First-principles data

With MACE-MPA-0 (machine-learned potential), we obtain for HfTi3C2N2 in Pmmm (-0.5% biaxial strain in the (001) plane) an atomic volume of 10.4 Å3/atom.
With PBEsol, we obtain for Fe4 Rh1 Ti5 in P4/mmm, no. 123 an atomic volume of 12.8 Å3/atom.
Calculations on Al1 Mo3 Nb3 Ta1 in R3, no. 146 (+1.5% biaxial strain in the (11-20) plane) with MACE-MPA-0 (machine-learned potential) yield an atomic volume of 17.2 Å3/atom.
With PBEsol, we obtain for O6 Pd1 Pt2 Sr1 in Cmmm, no. 65 an atomic volume of 12.2 Å3/atom.
Calculations on Al1 In2 O6 Ti1 in R3, no. 146 (+1% biaxial strain in the (0001) plane) with MACE-MPA-0 (machine-learned potential) yield an atomic volume of 11.3 Å3/atom.
Calculations on Hf2 K1 O6 Sc1 in P4/mmm, no. 123 (at 6 GPa) with r²SCAN yield an atomic volume of 12.7 Å3/atom.
With SevenNet-l3i5 (machine-learned potential), we obtain for Cd2 In1 Na1 S4 in Amm2, no. 38 an atomic volume of 27.2 Å3/atom.
With r²SCAN, we obtain for Cd6 S5 Te1 in R3, no. 146 (+0.5% uniaxial strain along [1-100]) an atomic volume of 26.9 Å3/atom.
With optB88-vdW, we obtain for Ag1 In3 Ir2 Y3 in P-62m, no. 189 an atomic volume of 21.9 Å3/atom.
Calculations on Pd2 Se6 Te1 in P-31m, no. 162 with HSE06 yield an atomic volume of 21.5 Å3/atom.
With PBEsol, we obtain for hanawaltite (Hg7O3Cl2) (+2% biaxial strain in the (001) plane) an atomic volume of 22.2 Å3/atom. Measurements on unstrained Hg7O3Cl2 (Pbcm) find a volume of 22.02 Å³/atom (diffraction).
Calculations on Ti4AlN3 MAX phase (+1% biaxial strain in the (10-10) plane) with r²SCAN yield an atomic volume of 11.4 Å3/atom. In experiments on unstrained Ti4AlN3 (P63/mmc), the volume is 11.33 Å³/atom (diffraction).
With PBEsol, we obtain for Cu1 Mg2 Zr1 in Cmcm, no. 63 an atomic volume of 18.8 Å3/atom.
With PET-MAD-S 1.6 (machine-learned potential), we obtain for As1 C2 V4 Zn1 in P-6m2, no. 187 (-0.75% uniaxial strain along [11-20]) an atomic volume of 11.7 Å3/atom.
Calculations on Ti2V2SSe7 in P3m1 with r²SCAN+D3(BJ) yield an atomic volume of 20.9 Å3/atom.
With MACE-MPA-0 (machine-learned potential), we obtain for Cd1 Mg1 O7 Zn5 in R3m, no. 160 an atomic volume of 13.0 Å3/atom.
Calculations on Zn5CdB2P2O14 in P1 with PBEsol yield an atomic volume of 11.3 Å3/atom.
Calculations on Cu2 Hf3 Pt1 Zn3 in P-62m, no. 189 with PBEsol yield an atomic volume of 15.9 Å3/atom.
With r²SCAN, we obtain for La2 Se7 Zr2 in Fd-3m, no. 227 an atomic volume of 28.6 Å3/atom.
Calculations on Nb1 Pt1 S2 Se2 in R3m, no. 160 (at 3 GPa) with rev-vdW-DF2 yield an atomic volume of 18.9 Å3/atom.
Calculations on In2Al2AsSb3 in Fmm2 with PET-OMat-S (machine-learned potential) yield an atomic volume of 31.4 Å3/atom.
With r²SCAN, we obtain for Ba2 In7 Sn1 in P-4m2, no. 115 an atomic volume of 30.7 Å3/atom.
With r²SCAN, we obtain for Al3 Mo2 in I4/mmm, no. 139 (-1.2% biaxial strain in the (001) plane) an atomic volume of 15.1 Å3/atom.
Calculations on C3H5N3O8 in Cmc2_1, no. 36 (at 8 GPa) with LDA yield an atomic volume of 7.6 Å3/atom. Experiment gives C3H5N3O8 (Cmc21) at ambient pressure a volume of 10.48 Å³/atom (293 K, diffraction).